Calculated properties

At the r2SCAN level, monoclinic Cd2MgO7Zn4 [Cm] shows a volume of 10.7 Å³/atom. According to PBEsol, cubic Ca2HgSi [Fm-3m] has a volume of 24.0 Å³/atom. In experiments on unstrained AsIn (F-43m), the volume is 27.79 Å³/atom (diffraction). At the GFN1-xTB (tight binding) level, B1 AsIn (biaxially strained by -1% in the (001) plane) shows a volume of 19.1 Å³/atom. At the LDA level, orthorhombic ordered SnSe0.5Te0.5 [Pmmn] shows a volume of 28.1 Å³/atom. At the MACE-MPA-0 (machine-learned potential) level, TaAuNi2 [I4/mmm] shows a volume of 14.3 Å³/atom. According to PET-OMAD-S (machine-learned potential), cubic Cu4RhSc [F-43m] has a volume of 12.9 Å³/atom. At the HSE06 level, Pb3SnS2Se2 [Cmmm] (at 2 GPa) shows a volume of 26.6 Å³/atom. According to vdW-DF, AgSn2 [Fm-3m] (-1.6% biaxial strain in the (111) plane) has a volume of 29.2 Å³/atom. According to HSE06, Ca2RhCuGa [Imm2] has a volume of 21.1 Å³/atom. According to HSE06, BaAu2SnS2Se2 [C2] has a volume of 28.8 Å³/atom. According to HSE06, rhombohedral ordered Sr1.75Ca0.25N [R3m] has a volume of 29.1 Å³/atom. According to SevenNet-0+D3(BJ) (machine-learned potential), tetragonal Ba2HfS4 [I4/mmm] (biaxially strained by -1.5% in the (001) plane) has a volume of 26.7 Å³/atom. According to r2SCAN, orthorhombic ordered Ba0.5Sr0.5Al2 [Imm2] has a volume of 26.3 Å³/atom. At the r2SCAN level, rhombohedral Ga3O8ScZn2 [R-3m] shows a volume of 10.7 Å³/atom. At the r2SCAN+rVV10 level, TiNi2 [Cmcm] shows a volume of 12.0 Å³/atom. At the PET-OMat-S (machine-learned potential) level, trigonal C6NbTi5 [P-3m1] shows a volume of 10.4 Å³/atom.